Computed values

MnC2N2S2 [C2/m] (120° spiral spin structure) was studied in rev-vdW-DF2, where its largest on-site spin moment equals 4.205 μ_B and its ΔE vs. the calculation with initially parallel spins equals -86.78 meV per Mn atom. In the lab, MnC2N2S2 (C2/m) shows an ordered moment of 4.02 μB (for Mn, at 1.5 K, by neutron diffraction, on a powder). Within PBEsol, V$_{2}$ZnMgO$_{6}$ [Amm2] (120° spiral magnetic order) is found to have a largest on-site spin moment of 0.998 μ_B and a total energy difference ΔE relative to the FM-initialised state of -0.770 meV per V atom. Within HSE06+D3(BJ), Ce$_{2}$GeCl$_{2}$ [P$\bar{3}$m1] (P = 2 GPa) is found to have a largest on-site spin moment of 0.978 μ_B. Within HSE06, CrCsSO$_{6}$ [P312] (lattice fixed to that of CsMoSO$_{6}$) is found to have a largest on-site spin moment of 1.437 μ_B.